First-principles data

At the MACE-MPA-0 (machine-learned potential) level, ZrHf₂NbN₄ (space group Cmmm, orthorhombic) (under uniaxial strain of +2.4% in the [010] direction) shows a volume of 12 Å³ per atom. At the GFN1-xTB (tight binding) level, InGa5As6 (space group P3m1) (-1% uniaxial strain along [0001]) shows a volume of 24 Å³ per atom. According to PBE+D3(BJ), V2WMoS8 (space group P-6m2) (-3% biaxial strain in the (0001) plane) has a volume of 16 Å³ per atom. At the PET-MAD-S 1.6 (machine-learned potential) level, ilmenite-type CaSnO₃ shows a volume of 13 Å³ per atom. When CaSnO3 (R-3) is measured, the volume is 13.29 Å³/atom (diffraction). At the MACE-MPA-0 (machine-learned potential) level, TiMoCSn (space group Pmm2, orthorhombic) shows a volume of 17 Å³ per atom. At the r²SCAN+rVV10 level, CdBiO₂Cl (space group Cmcm, orthorhombic) shows a volume of 18 Å³ per atom. Experimentally, CdBiO2Cl (P21/m) has a volume of 18.65 Å³/atom (293 K, diffraction). According to DFT-PBE, SrCdF4 (space group R-3m) (at 8 GPa) has a volume of 14 Å³ per atom. According to PET-OMat-S (machine-learned potential), In₃Ga₂AlAs₆ (space group C2, monoclinic) has a volume of 27 Å³ per atom. According to DFT-PBEsol, Na₂SeO₃ (space group P321, trigonal) (+2.25% (0001) biaxial strain) has a volume of 15 Å³ per atom. As measured, unstrained Na2SeO3 (P21/c) has a volume of 14.03 Å³/atom (293 K, diffraction). According to CHGNet 0.3.0 (machine-learned potential), ω-Ti (at 12 GPa) has a volume of 15 Å³ per atom. Experimentally, Ti (P63/mmc) at ambient pressure has a volume of 17.64 Å³/atom (diffraction). According to DFT-PBE, SiSn (space group P3m1) has a volume of 28 Å³ per atom. According to PET-OMat-S (machine-learned potential), CaHgGeSe₃ (space group P6̄, hexagonal) has a volume of 32 Å³ per atom. According to GFN1-xTB (tight binding), AlB₅N₆ (space group P6̄2m, hexagonal) (under uniaxial strain of -1.5% in the [11̄00] direction) has a volume of 10 Å³ per atom. At the SevenNet-l3i5 (machine-learned potential) level, CaH₁₂O₆I₂ (space group P321, trigonal) shows a volume of 13 Å³ per atom. At the DFT-PBEsol level, SnPbSi₂Ge₄ (space group I4̄, tetragonal) (-2% (001) biaxial strain) shows a volume of 25 Å³ per atom. At the PET-MAD-S 1.6 (machine-learned potential) level, In5PS4Cl2 (space group Amm2) shows a volume of 28 Å³ per atom.